Calculated properties

With SevenNet-0 (machine-learned potential), we obtain for Ru2SnBaO6 (Imm2) a lowest optical phonon at the zone centre (negative if imaginary) of 87.99 cm⁻¹.
Calculations on CdHg5Te6 (C2) (+2% biaxial strain in the (001) plane) with DFT (LDA) yield a volume of 29.8 Å³/atom.
Experiment gives Na3Bi (P63/mmc) a band gap of 0.36 eV (film, 1 layer, 5 K, scanning tunnelling spectroscopy). With DFT (r2SCAN), we obtain for Na3Bi (Fm-3m) a calculated smallest direct gap of 0.266 eV.
With r2SCAN+D3(BJ), we obtain for Al2GaAs2P (Cm) a hole mass (harmonic mean over directions) of 0.260 m_e.
Calculations on Sn3SiO8 (C2/m) (-0.5% biaxial strain in the (001) plane) with DFT (r2SCAN) yield a calculated band gap of 2.18 eV.
With PBE+U, we obtain for GaMnLi2O4 (C2) a largest spin moment on one atom of 3.850 μB.
With SevenNet-l3i5+D3(BJ) (machine-learned potential), we obtain for HfSiC2 (R3m) (-3% biaxial strain in the (0001) plane) a volume of 12.5 Å³/atom.
With PET-MAD-S 1.6 (machine-learned potential), we obtain for GaAlSc2As4 (P4/mmm) (remark: without LO-TO splitting) a top optical phonon of 248 cm-1.
With GLLB-SC, we obtain for Ge2As2Te5 (P-3m1) (-1.2% biaxial strain in the (0001) plane) a calculated band gap of 0.67 eV.
Calculations on TiSi4C5 (R3m) with WC yield a hole mass (harmonic mean over directions) of 0.788 m_e.
With SevenNet-0 (machine-learned potential), we obtain for PbAgAs (P42/mmc) an energy of formation of 0.17 eV/atom.
Calculations on AlGaCu (Fmmm) with DFT-PBE yield a density of states within about 0.2 eV of the Fermi level of 0.353 states/eV per atom.
With rev-vdW-DF2, we obtain for BiAuNH (R3m) (on the lattice of AgBiNH) a mean distance to the nearest neighbour of 2.103 Å and a mean distance from the Au site to its 3 nearest neighbours of 1.948 Å.
With rev-vdW-DF2, we obtain for WHfSe4 (Pmn21) an energy of formation of -0.75 eV/atom.
Calculations on Bi2AlSc (R-3m) with DFT-PBE yield a lowest optical phonon at the zone centre (negative if imaginary) of 63.15 cm⁻¹.
With HSE06@PBE, we obtain for CdZnS2 (P-4m2) (-1% biaxial strain in the (110) plane) a calculated band gap of 2.34 eV.
With DFT-PBEsol, we obtain for Pt2Co2GeSi3 (Pm) a density of states within about 0.2 eV of the Fermi level of 0.193 states/eV per atom.
With DFT-PBEsol, we obtain for Ag5In3 (Pm) a mean distance from the In site to its 12 nearest neighbours of 3.045 Å.
With MACE-MPA-0 (machine-learned potential), we obtain for SiNbO4 (R-3m) a lowest optical phonon at the zone centre (negative if imaginary) of -209.5 cm⁻¹.
With DFT-PBEsol, we obtain for Tl3AsS3 (R3m) (at 1 GPa) a change in volume of -3.578 %.
With PBE0@PBE, we obtain for CdBeSeTe (Pmm2) a calculated band gap of 2.55 eV.
Calculations on NbSnO4 (Cmmm) (at 9 GPa) with DFT-PBEsol yield a longest distance from Nb to its first shell of neighbours of 2.051 Å and a change in volume of -4.111 %.
Calculations on PbSiGe2 (Pmm2) (+4.5% shear strain between [100] and [001]) with DFT (LDA) yield a density of states within about 0.2 eV of the Fermi level of 0.057 states/eV per atom, an energy relative to the unstrained cell of 7.731 meV/atom and a shear stress of 2.210 GPa.
Calculations on Fe2BiLaO6 (R32) (-2.4% biaxial strain in the (0001) plane) with DFT-PBEsol yield a lattice constant a of 5.330 Å, a lattice constant c of 13.29 Å, a density of 8.467 g/cm³, a mean distance to the nearest neighbour of 2.009 Å, a shortest distance from O to its first shell of neighbours of 1.908 Å and a longest distance from O to its first shell of neighbours of 1.924 Å.
With GW (G0W0 from PBE), we obtain for AlInSb2 (P3m1) a calculated band gap of 0.71 eV.
With GLLB-SC, we obtain for tin nitride (I-43d) a hole mass (harmonic mean over directions) of 0.951 m_e.
With DFT-PBE, we obtain for VHfS4 (Pc) a density of 5.242 g/cm³, a mean distance to the nearest neighbour of 2.413 Å, a lattice constant a of 6.013 Å, a lattice constant b of 6.086 Å, a lattice constant c of 6.290 Å and a β of the conventional cell of 100.1 °.
With SevenNet-l3i5 (machine-learned potential), we obtain for BiCuO2 (R-3m) a volume of 13.7 Å³/atom.
In experiments on BiOCl (P4/nmm), a = 3.892, c = 7.376 Å (tetragonal, powder, XRD) and the density is 7.72 g/cm³ (tetragonal, 298 K). Calculations on tetragonal bismuth chloride oxide with PBE+D3(BJ) yield a lattice constant a of 3.907 Å, a lattice constant c of 7.328 Å, a density of 7.730 g/cm³, a mean distance to the nearest neighbour of 2.576 Å, a shortest distance from O to its first shell of neighbours of 2.331 Å and a longest distance from O to its first shell of neighbours of 2.331 Å.
Calculations on NbSSe (P-3m1) with PBE+D3(BJ) yield a volume of 20.0 Å³/atom.
Calculations on Ni3CoB2 (C2) with DFT-PBE yield an energy of formation of -0.26 eV/atom.
Calculations on PdPtTi2Si4 (Pm) (+2% uniaxial strain along [010]) with DFT-PBE yield a volume of 15.0 Å³/atom.